PBEsol+D3(BJ) gives ordered Ga1.5Al0.5O3 [Cm, no. 8] a calculated band gap of 2.66 eV. Measurements on Ga1.5Al0.5O3 (alloy, monoclinic beta, C2/m) find a band gap of 5.15 eV (film, XPS energy loss onset).